Simulation summary

According to PW91, a (0001) film of Mg3Sn (about 13 Å thick, with In for the outermost Mg) has a calculated band gap of 0.0 eV.
At the DFT (PBEsol) level, neutral antisite niobium on the lithium sublattice (site 2 of 2) in ordered LiTa0.5Nb0.5S3 (space group R3) (periodic cell with 30 atoms) (remark: doubtful) shows a net spin moment of the cell of 0.500 μB and a largest spin moment on one atom of 0.183 μB.
At the DFT (r2SCAN) level, an aluminum-for-cadmium substitution (next to 4 Se) in ordered CdSe0.75Te0.25 (space group Pmm2) (doped with 12.5% aluminum) shows a lattice constant a of 4.417 Å, a lattice constant b of 8.877 Å, a lattice constant c of 6.146 Å, a mean distance from the doped site to its 4 nearest neighbours of 2.453 Å and a change in volume per atom of -0.890 %.
At the DFT-LDA level, ordered W0.5Mo0.5S2 (space group Pmmn) shows a volume of 17 Å³/atom.
At the DFT (r2SCAN) level, a (10-10) film of TaN (about 8 Å thick, with Hf for the outermost Ta) shows a work function of 4.0 eV.
At the DFT (PBEsol) level, a neutral Hf vacancy (8-fold site) in Hf2SnSiO8 (space group I-4m2) (24-atom cell, from the pure elements) shows a formation energy of 18.0 eV.
At the AM05 level, Nb substituting for V in VWN2 (space group Pmm2) (1 in 8) shows a density of states within about 0.4 eV of the Fermi level of 0.433 states/eV per atom.
At the DFT (r2SCAN) level, the (100) facet of tungsten molybdenum silicide W2MoSi6 (space group C2/m) (15.6 Å thick film) shows a density of states within about 0.2 eV of the Fermi level of 0.235 states/eV per atom.
According to DFT (PBEsol), ordered Si0.5Ge0.5 (space group Iba2) (remark: doubtful) has a density of states within about 0.2 eV of the Fermi level of 0.148 states/eV per atom.
According to DFT (PBE), rock-salt HfC (space group Fm-3m) has a density of states within about 0.2 eV of the Fermi level of 0.141 states/eV per atom.
According to DFT-LDA, ordered WSe1.5Te0.5 (space group P21/m) has a calculated smallest direct gap of 0.983 eV.
According to PW91, a silver-for-gold substitution (next to 4 Au and 8 Pt) in Pt5Au3 intermetallic (space group I4/mmm) (1 out of 12) has a density of states within about 0.4 eV of the Fermi level of 0.911 states/eV per atom.
At the AM05 level, an indium-for-lead substitution (site 6 of 6) in Pb6SSe3Te2 (space group P3m1) (1 out of 18) (remark: doubtful: the moment doesn't fit the electron count, so bands are partly filled on this k-mesh) shows a net spin moment of the cell of 0.540 μB and a largest spin moment on one atom of 0.122 μB.
At the DFT (PBE) level, the calcium tin lead oxide Ca4SnPbO8 (space group P2/m) shows a bulk modulus of 110 GPa.
According to DFT (PBEsol), ordered KBr0.5Cl0.5 (space group P4/mmm) has a calculated band gap of 4.6 eV.
At the PBE+D3(BJ) level, ilmenite-type MgSiO3 shows a volume of 9 Å³/atom. Experiment gives MgSiO3 (R-3) a volume of 8.75 Å³/atom (diffraction).
At the DFT (PBE) level, a carbon-for-nitrogen substitution in Ge3N4 (space group I-43d) (1 out of 16) shows a lattice constant a of 6.922 Å, a mean distance from the doped site to its 3 nearest neighbours of 1.926 Å and a change in volume per atom of 1.074 %.
At the PBE+D3(BJ) level, a two-dimensional structure of epsilon-InSe (space group P-6m2) (2-layer slab) shows a mean distance to the nearest neighbour of 2.660 Å, a height between the outermost atoms of 13.70 Å and a mean spacing of the layers of 8.322 Å.
At the DFT-LDA level, the (110) facet of Heusler Ni2MnGe (space group Fm-3m) (6.1 Å thick film) shows a work function of 4.5 eV.
According to r2SCAN+rVV10, the (010) facet of ordered Sn0.5Si0.5O2 (space group P21212) (7.4 Å thick film) has a calculated band gap of 2.2 eV.
At the DFT (r2SCAN) level, the (11-20) facet of LaY intermetallic (space group R3m) (5.5 Å thick film) shows a work function of 2.8 eV.
At the DFT (r2SCAN) level, a neutral titanium vacancy defect in C49 TiSi2 (space group Cmcm) (periodic cell with 30 atoms) shows a density of states within about 0.4 eV of the Fermi level of 0.265 states/eV per atom.
At the DFT (PBEsol) level, a boron-for-carbon substitution in molybdenum carbide Mo2C (space group Pbcn) (doped with 25% boron) shows a density of states within about 0.4 eV of the Fermi level of 0.540 states/eV per atom.
At the WC level, the (111) facet of fcc Ni (8.1 Å thick film) shows a density of states within about 0.2 eV of the Fermi level of 1.735 states/eV per atom, a spin polarisation near the Fermi level of -80.12 % and a largest spin moment on one atom of 0.720 μB.
According to DFT (PBEsol), a neutral S vacancy (next to 2 Mo and 1 W) in a sheet of W2MoS6 (27-atom cell) has a height between the outermost atoms of 3.198 Å, a mean outward shift of the defect site's first shell of neighbours of -0.016 Å and a largest shift of a host atom of 0.066 Å.
According to DFT-LDA, a neutral Zn-on-Cd antisite in MgCdZnO3 (space group P21) (24-atom cell, from the pure elements) (remark: doubtful: it includes the strain energy of another functional's geometry) has a formation energy of -0.8 eV.
According to WC, the (11-20) facet of gallium aluminum antimonide GaAl2Sb3 (space group P3m1) (4.3 Å thick film) (remark: doubtful: it includes the strain energy of another functional's geometry) has a surface energy of 0.5 J/m2.
According to r2SCAN+D3(BJ)-ATM, the (110) surface of IrO2 (space group Pa-3) (8.6 Å film) has a work function of 5.3 eV.
At the DFT (PBEsol) level, a niobium-for-zirconium substitution in a sheet of ordered Zr0.5Ti0.5Te2 (doped with 25% niobium) shows a height between the outermost atoms of 3.656 Å, a mean distance from the doped site to its 6 nearest neighbours of 2.793 Å and a change in area per atom of -2.300 %.
At the PBE0@PBE level, a two-dimensional structure of orthorhombic Sb2Se3 (space group Pnma) (thickness 1 layer) shows an ionization potential of 5.9 eV. As measured, Sb2Se3 (orthorhombic, Pbnm setting, Pnma) has an ionisation energy of 5.13 eV ((100) face, XPS valence band edge and secondary electron cut-off).
According to DFT (PBE), a neutral nitrogen vacancy defect in cubic InN (in the nitrogen-rich limit, using a cell of 32 atoms) (remark: doubtful: it includes the strain energy of another functional's geometry) has a formation energy of 1.1 eV.
At the DFT (PBEsol) level, the (10-11) facet of hexagonal close-packed Y (13.6 Å thick film) shows a calculated band gap of 0.0 eV. Experimentally, bulk Y (α, P63/mmc) has a band gap of 0 eV (a metal, no gap).